With r²SCAN, we obtain for farringtonite Mg3(PO4)2 in P21/c an average volume per atom of 12.2 Å³/atom. Experimentally, it has a volume of 12.18 Å³/atom (diffraction). Calculations on La$_{2}$ZnCoO$_{6}$ in R-3, No. 148 with r2SCAN+U yield an average volume per atom of 11.6 Å³/atom. With r2SCAN+rVV10, we obtain for Cu(HSeO3)2 in P21/c an average volume per atom of 12.2 Å³/atom. With r2SCAN+rVV10, we obtain for Li$_{2}$Nb$_{4}$O$_{11}$ in C2/m, No. 12 an average volume per atom of 13.1 Å³/atom.